DFT results

Calculations on a (10-10)-oriented surface of gallium niobium carbide (GaNbC₂) [P6₃mc] (5.9 Å thick layer) with PBEsol yield an ionization potential (IP) of 3.32 eV.

Calculations on a (001)-oriented surface of trirutile MgTa₂O₆ (9.2 Å thick layer) with PBEsol yield a mean nearest-neighbour (NN) spacing of 1.888 Å, a separation of the film's two opposite outermost atomic planes of 8.430 Å and a shortest interatomic distance d_min of 1.849 Å.

Calculations on a (110)-oriented surface of cubic ZnS (11.4 Å thick layer) with PBE yield an electron affinity χ of 3.61 eV. In experiments on it, the electron affinity is 3.8 eV ((110) face, photoemission ionisation energy minus band gap).

Calculations on Pt substituting for Ni (Pt_Ni) (8-fold site) in CaCu5-type LaNi₅ (substituted fraction x = 1/30) with PBEsol yield a lattice parameter a of 4.930 Å, a lattice constant c of 3.933 Å, an average distance from the dopant site to its 8 nearest neighbors of 2.528 Å and a change in average atomic volume of 1.163 %.